Calculated properties

Compound & Symmetry & Case & Theory & Remark & Result & measured \\
\hline
ZnMnO$_{3}$ & Cmcm & - & r2SCAN & - & net magnetic moment μ 0.60 μB per atom & - \\
Sn6S5 & C2/m & +1.6% uniaxial strain along [001], other dimensions held & MVS & - & calculated energy band gap 0.00 eV & - \\
P2S3 & Pnma & - & PET-OMAD-S+D3(BJ) (machine-learned potential) & without LO-TO splitting & maximum zone-center phonon frequency (no LO-TO splitting) 499 cm^-1 & - \\
C1 N2 Ta3 W1 & Imm2, orthorhombic & - & r2SCAN & - & formation enthalpy -0.74 eV/atom & - \\
HfTi$_{2}$PdNi$_{3}$P$_{4}$ & Pm & at 4 GPa & optB88-vdW & - & density of states within about 0.4 eV of the Fermi energy 0.376 states/eV per atom & - \\
Zr$_{2}$NiAs$_{2}$ & P6$_{3}$/mmc & - & r2SCAN & - & incompressibility 147 GPa & - \\
Zr3PtNiMnAl3 & P-6 & - & MACE-MPA-0 (machine-learned potential) & without LO-TO splitting & maximum zone-center phonon frequency (no LO-TO splitting) 283 cm^-1 & - \\
AuCu4In & Cmmm & - & r2SCAN+rVV10 & - & formation enthalpy -0.04 eV/atom & - \\
C20H17ClN2O4 & P1 & at 8 GPa & optB88-vdW & - & calculated minimum direct energy gap 2.961 eV & - \\
Co$_{2}$NiSn & P4/mmm & - & PBEsol & - & formation enthalpy 0.01 eV/atom & - \\
InSb$_{3}$S$_{2}$Te$_{4}$ & Pm & - & SevenNet-0+D3(BJ) (machine-learned potential) & - & atomic volume 28.4 A^3/atom & - \\
cubic InN & - & at 5 GPa & MACE-MPA-0 (machine-learned potential) & - & atomic volume 15.6 A^3/atom & InN (P63mc) at ambient pressure: volume = 15.39 Å³/atom (diffraction) \\